SevenNet-0 (machine-learned potential) predicts that Sr$_2$CaMgPb$_2$ (P2$_1$/c, no. 14) (superlattice period 2 + 2) has a formation energy of -0.5 eV per atom. rMS-RPBEl predicts that TiPtIn (P6$_3$/mmc, no. 194) has a computed band gap of 0.0 eV. DFT-PBEsol gives CdHgSe$_2$ (P4/nmm, no. 129) (superlattice period 2 + 2) a density of states within about 0.4 eV of the Fermi level of 0.436 states/eV per atom. DFT-PBEsol gives BaSrCaMgCd$_2$Sb$_2$As$_2$ (Cm, no. 8) (superlattice period 1 + 1) a computed band gap of 0.3 eV. DFT-PBEsol gives Cd4Ag (I4/m) a volume of 19 Å³ per atom. DFT-r2SCAN predicts that TiNb2 (Cmcm) has a density of states within about 0.4 eV of the Fermi level of 1.412 states/eV per atom. DFT-r2SCAN gives Mg$_4$S$_2$SeTe (P$\bar{4}$m2, no. 115) a hole mass (harmonic mean over directions) of 0.690 m_e. DFT-PBEsol gives Mg2HgAs2 (P3m1) a formation energy of -0.4 eV per atom. DFT-PBEsol gives LaCN$_2$Cl (P2$_1$/m, no. 11) a computed band gap of 3.3 eV. B3LYP gives SrC$_2$ (strontium carbide) (C2/m, no. 12) a computed band gap of 4.2 eV. DFT-HSE06 predicts that Cd4CoCu3 (P4/mmm) has a density of states within about 0.4 eV of the Fermi level of 0.227 states/eV per atom, a spin polarisation near the Fermi level of -6.44 % and a largest spin moment on one atom of 1.988 μB. BEEF-vdW predicts that SnMoO$_4$ (I4$_1$md, no. 109) has a net magnetic moment of 0.3 μB per atom. evGW0@r2SCAN gives MgHgS2 (I-42d) a computed band gap of 2.7 eV. SevenNet-0 (machine-learned potential) gives Ti4Ga2GeC (P-6m2) (2 + 2 superlattice) a bulk modulus of 128 GPa. MACE-MPA-0 (machine-learned potential) predicts that CeSnO$_4$ (P4/nmm, no. 129) (superlattice period 2 + 2) has a volume of 12 Å³ per atom. DFT-r2SCAN predicts that Sc$_4$RuCu$_2$Ga (R$\bar{3}$m, no. 166) has a lattice constant a of 4.603 Å, a lattice constant c of 22.66 Å, a density of 5.724 g/cm³, a mean distance to the nearest neighbour of 2.768 Å and a mean distance from Cu to its 14 nearest neighbours of 3.011 Å. DFT-PBEsol gives Ni$_3$Pd$_3$Cd$_2$ (P$\bar{6}$m2, no. 187) (superlattice period 1 + 1) a net magnetic moment of 0.2 μB per atom. vdW-DF3-opt2 gives TiN (titanium nitride) (P$\bar{6}$2m, no. 189) a density of states within about 0.4 eV of the Fermi level of 0.679 states/eV per atom. SOGGA gives IrGe (P6$_3$/mmc, no. 194) an elastic constant C33 of 452.7 GPa, an elastic constant C44 of 128.3 GPa, a highest zone-centre vibration of the computed cell of 221.3 cm⁻¹, a Poisson's ratio (Hill average) of 0.352, a longitudinal speed of sound in a polycrystal of 4.748 km/s and a transverse speed of sound in a polycrystal of 2.268 km/s. DFT-r2SCAN predicts that Nb$_2$Te$_2$S (C2/m, no. 12) has a volume of 23 Å³ per atom. CAM-B3LYP predicts that LaTaO$_4$ (lanthanum tantalate) (P2/c, no. 13) has a computed band gap of 8.8 eV. DFT-PBEsol predicts that Co$_2$CuPtNi$_2$Si$_6$ (Pc, no. 7) (superlattice period 2 + 2) has a formation energy of -0.4 eV per atom. SevenNet-0 (machine-learned potential) gives VMo$_2$ (P$\bar{3}$m1, no. 164) an elastic constant C11 of 282.3 GPa, an elastic constant C12 of 247.4 GPa, an elastic constant C13 of 209.1 GPa, an elastic constant C33 of 305.0 GPa and an elastic constant C44 of 26.20 GPa. DFT-r2SCAN predicts that HfFe$_2$Al (Fm$\bar{3}$m, no. 225) has a density of states within about 0.4 eV of the Fermi level of 0.880 states/eV per atom, a spin polarisation near the Fermi level of -77.08 % and a largest spin moment on one atom of 0.611 μB. DFT-PBEsol predicts that AgAuGa$_2$S$_4$ (I$\bar{4}$, no. 82) (superlattice period 1 + 1) has a formation energy of -0.4 eV per atom. HSE12s gives UPS (P4/nmm, no. 129) a largest spin moment on one atom of 2.009 μB. In experiments on it, the ordered moment is 1.6 μB (ZrSiS type, for U). DFT (LDA) gives BaMg$_2$AuZn (I4mm, no. 107) (remark: doubtful: it includes the strain energy of another functional's geometry) a formation energy of -0.4 eV per atom. DFT-PBEsol gives CuInSe2 (P-4m2) an elastic constant C44 of 31.29 GPa, a Poisson's ratio (Hill average) of 0.342, a longitudinal speed of sound in a polycrystal of 4.018 km/s, a transverse speed of sound in a polycrystal of 1.971 km/s and an elastic Debye temperature of 228.2 K. When CuInSe2 (I-42d) is measured, the Poisson's ratio is 0.35 (polycrystal, 295 K, from pulse-echo speeds of sound). When CuInSe2 (chalcopyrite, I-42d) is measured, the Debye temperature is 218 K. When CuInSe2 (diamond-like, I-42d) is measured, the longitudinal speed of sound is 3.77 km/s (literature experiment) and the transverse speed of sound is 2.1 km/s (literature experiment). r2SCAN+D3(BJ) gives AgO (silver(II) oxide) (C2/m, no. 12) a density of 7.931 g/cm³, a mean distance to the nearest neighbour of 2.090 Å, a lattice constant b of 3.069 Å, a β of the conventional cell of 113.5 ° and a mean distance from Ag to its 2 nearest neighbours of 2.111 Å. As measured, AgO (P21/c) has a density of 7.5 g/cm³ (298 K). DFT-r2SCAN predicts that LaPtAuZn$_2$ (P4/nmm, no. 129) has a volume of 20 Å³ per atom. DFT-HSE06 gives Hf$_2$ZnN (Cmcm, no. 63) a computed band gap of 0.0 eV. DFT-r2SCAN gives Fe$_3$CuSb$_4$Te$_4$ (Pm, no. 6) (remark: not the ground state) a density of states within about 0.4 eV of the Fermi level of 0.366 states/eV per atom, a spin polarisation near the Fermi level of -67.11 % and a largest spin moment on one atom of 2.919 μB.